DFT results

PBEsol gives CsRb2TaSe4 (I-42m) (remark: without LO-TO splitting) a highest optical phonon frequency at Γ of 268 1/cm. PBEsol predicts that vacancy-ordered double perovskite Rb2SnBr6 (+1.5% biaxial strain in the (001) plane) (remark: without LO-TO splitting) has a highest optical phonon frequency at Γ of 213 1/cm. PET-OMat-S (machine-learned potential) gives KTlS (P3m1) (remark: without LO-TO splitting) a highest optical phonon frequency at Γ of 198 1/cm. optB88-vdW gives SrGaN (strontium gallium nitride) (P4/nmm) (remark: without LO-TO splitting) a highest optical phonon frequency at Γ of 658 1/cm. PBEsol predicts that IrCuSn4 (P4/mmm) (remark: without LO-TO splitting) has a highest optical phonon frequency at Γ of 180 1/cm. PBEsol gives Mg3In2O6 (magnesium indium oxide) (R3m) (remark: without LO-TO splitting) a highest optical phonon frequency at Γ of 677 1/cm. r2SCAN+D3(BJ) predicts that Sb4Se3 (R-3m) (remark: without LO-TO splitting) has a highest optical phonon frequency at Γ of 200 1/cm. PBEsol predicts that BeZn3Te4 (beryllium zinc telluride) (P-43m) (-3% biaxial strain in the (001) plane) (remark: without LO-TO splitting) has a highest optical phonon frequency at Γ of 454 1/cm. SOGGA11 predicts that ordered Zn0.5Hg0.5Se (Cm) (remark: without LO-TO splitting) has a highest optical phonon frequency at Γ of 192 1/cm. r²SCAN predicts that BaAs3 (barium arsenide) (C2/m) (+1.6% biaxial strain in the (001) plane) (remark: without LO-TO splitting) has a highest optical phonon frequency at Γ of 248 1/cm. HSE06 predicts that LaRhP (lanthanum rhodium phosphide) (I41md) (-1.6% uniaxial strain along [110]) (remark: without LO-TO splitting) has a highest optical phonon frequency at Γ of 326 1/cm. PBEsol gives MgZn5S3Se3 (P3m1) (+2.4% biaxial strain in the (0001) plane) (remark: without LO-TO splitting) a highest optical phonon frequency at Γ of 345 1/cm. r²SCAN gives Ta4FeCo (I422) (+1.5% shear strain between [110] and [001]) (remark: without LO-TO splitting) a highest optical phonon frequency at Γ of 304 1/cm. HISS predicts that Co2Al2Ge (cobalt aluminum germanide) (P-3m1) (remark: without LO-TO splitting) has a highest optical phonon frequency at Γ of 390 1/cm. HSE06 predicts that Ag2AuIn (P4/mmm) (remark: without LO-TO splitting) has a highest optical phonon frequency at Γ of 143 1/cm. PBEsol gives Sc3In2GaN6 (scandium indium gallium nitride) (P2/m) (remark: without LO-TO splitting) a highest optical phonon frequency at Γ of 616 1/cm. HSE12 predicts that LaAuSO2 (P21) (-3.6% biaxial strain in the (001) plane) (remark: without LO-TO splitting) has a highest optical phonon frequency at Γ of 643 1/cm. PET-OMAD-S (machine-learned potential) gives ordered K0.5Na0.5AgSe (P-3m1) (remark: without LO-TO splitting) a highest optical phonon frequency at Γ of 176 1/cm. PBEsol predicts that cinnabar-type CdTe (P3121) (+1% uniaxial strain along [1-100], other dimensions held) (remark: without LO-TO splitting) has a highest optical phonon frequency at Γ of 167 1/cm. In experiments on unstrained CdTe (F-43m), the highest zone-centre phonon is 141 cm⁻¹ (Raman scattering). PBEsol predicts that intermetallic Y2ScAg (P4mm) (remark: without LO-TO splitting) has a highest optical phonon frequency at Γ of 171 1/cm. PET-OMAD-S (machine-learned potential) predicts that InAl2P2As (I-4m2) (remark: without LO-TO splitting) has a highest optical phonon frequency at Γ of 412 1/cm. MACE-MPA-0 (machine-learned potential) predicts that Ni2Pt2Al (C2/m) (remark: without LO-TO splitting) has a highest optical phonon frequency at Γ of 279 1/cm. PET-OMAD-S (machine-learned potential) predicts that La2Zr2O7 (lanthanum zirconium oxide) (C2/m) (remark: without LO-TO splitting) has a highest optical phonon frequency at Γ of 752 1/cm. HSE06 gives Sc4PSe3 (Pm-3m) (remark: without LO-TO splitting) a highest optical phonon frequency at Γ of 295 1/cm.